formula, space group, case, theory, remark, result, measured
Si3GeSn2, P3m1, -, DFT (r2SCAN), -, unit-cell parameter a 4.093 angstrom; c 10.31 angstrom; ρ 4.377 g/cm³; nearest-neighbor distance averaged over all atoms 2.478 angstrom, -
SnSSe, No. 9, -1.6% uniaxial strain along [010], PBE0, -, theoretical band gap 3.16 eV, "SnSSe (alloy, P-3m1): band gap = 1.59 eV (nanostructure, diffuse reflectance)"
TiPtSTe₃, -, "sheet, +0.75% biaxial strain in its plane", DFT (PBE), doubtful, electronic DOS in a window of about ±0.2 eV centered on the Fermi energy 0.220 states/eV per atom, -
YCl3, P63/m, -1.6% uniaxial strain along [0001], DFT (PBEsol), -, volume per atom 23.1 A^3/atom, unstrained YCl3 (C2/m): volume = 31.05 Å³/atom (diffraction)
AlBNAs, No. 160, "-2.25% biaxial strain in the (0001) plane, other dimensions held", DFT (PBE), without LO-TO splitting, highest phonon wavenumber at q = 0 (without LO–TO splitting) 862 cm⁻¹, -
ZrO₂, No. 137, "+3.6% biaxial strain in the (001) plane, other dimensions held", rigid-ion Morse (force field), doubtful, strain energy 63.68 meV per atom; average of the two in-plane principal stresses (tension taken as positive) 23.59 GPa, -
InGaAl₂O₆, No. 8, -1% biaxial strain in the (001) plane, DFT (LDA), -, reciprocal of the direction-averaged inverse hole effective mass 1.119 mₑ; strain energy 1.119 meV per atom; average of the two in-plane principal stresses (tension taken as positive) -1.713 GPa, -
MnFe₃, No. 166, -, PET-OMat-S (machine-learned potential), without LO-TO splitting, highest phonon wavenumber at q = 0 (without LO–TO splitting) 323 cm⁻¹, -
Ho2Ni3B6, Cmmm, -, DFT (PBE), -, unit-cell parameter a 7.693 angstrom; lattice parameter b 8.631 angstrom; c 3.461 angstrom, "a = 7.686, b = 8.668, c = 3.474 Å (single crystal, 300 K, single-crystal X-ray diffraction, on the paper's own axes)"
Ga2SeS, -, "sheet, +1% biaxial strain in its plane", DFT (r2SCAN), doubtful, valence band maximum below the vacuum level 6.15 eV, -
Sc₃YIn₂Ga₃N₉, No. 157, -2% uniaxial strain along [1-100], DFT (PBEsol), doubtful, conduction-band effective mass 0.54 mₑ, -
α-quartz GeO2, P3221, -1.5% uniaxial strain along [1-100], WC, doubtful, reciprocal of the direction-averaged inverse hole effective mass 6.401 mₑ, -
Ta2Te, P-3m1, -, DFT (LDA), -, volume per atom 19.3 A^3/atom, -
hexagonal MnNiGe, No. 194, -3% biaxial strain in the (0001) plane, DFT (PBE), -, magnetic moment per atom 0.89 Bohr magnetons per atom, -
BaPbHf₂O₆, No. 123, -, HSEsol, -, theoretical band gap 4.56 eV, -
InGa2Sb3, Cm, -, PET-MAD-S 1.6+D3(BJ) (machine-learned potential), -, formation energy -0.18 eV atom⁻¹, -
2H-SiC, P63mc, started as wurtzite, DFT (PBE), -, theoretical E_g (direct) 3.954 eV, "SiC (cubic, F-43m): smallest direct gap = 6.0 eV (300 K)"
CaSm, No. 166, -, DFT (PBE), -, volume per atom 40.6 A^3/atom, -
SiO₂, No. 15, +0.8% biaxial strain in the (010) plane, AM05, -, conduction-band effective mass 0.57 mₑ, "SiO2 (amorphous): electron mass = 0.5 m_e (film, tunnelling effective mass, thermally grown thin oxide, Fowler-Nordheim tunnelling)"
SrScGeH, No. 187, -, PET-OMat-S+D3(BJ) (machine-learned potential), -, bulk modulus B_0 54 GPa, -
ordered ZnS₀.₄Te₀.₆, No. 160, -2.25% uniaxial strain along [1-100], DFT (PBEsol), -, theoretical band gap 0.17 eV, -
Ta2W2C3N, Fmm2, "-4.5% biaxial strain in the (001) plane, other dimensions held", rSCAN, -, electronic DOS in a window of about ±0.2 eV centered on the Fermi energy 0.319 states/eV per atom, -
Ta₂MoCN₂, No. 38, -, DFT (r2SCAN), -, electronic DOS in a window of about ±0.2 eV centered on the Fermi energy 0.166 states/eV per atom, -
In5AlN5P, P3m1, -, DFT (LDA), -, volume per atom 15.5 A^3/atom, -
Yb, Im-3m, -, DFT (PBE), doubtful, volume per atom 33.6 A^3/atom, Yb (Fm-3m): volume = 41.28 Å³/atom (diffraction)
SnSi7C8, Pm, -, HSE06@PBE, -, theoretical E_g (direct) 2.512 eV, -
Mg₃NiCr₈O₁₆, No. 8, -, PBE+U, -, magnetic moment per atom 0.07 Bohr magnetons per atom, -
NiAl, No. 187, -, DFT (PBE), -, formation energy -0.47 eV atom⁻¹, "NiAl (Pm-3m): formation enthalpy = -118.4 kJ/mol, or -0.6136 eV/atom"
Ba₃Ti₃O₈, No. 12, +1% uniaxial strain along [100], DFT (PBE), -, volume per atom 14.5 A^3/atom, -
ordered ZnS₀.₅Se₀.₅, No. 166, -, PET-OMat-S (machine-learned potential), -, volume per atom 18.0 A^3/atom, -
Ag₃Cu₃Sn₂, No. 6, -, DFT (LDA), doubtful: it includes the strain energy of another functional's geometry, formation energy 0.09 eV atom⁻¹, -
NaLiNb₂O₆, No. 146, at 3 GPa, DFT (PBEsol), -, volume per atom 11.0 A^3/atom, -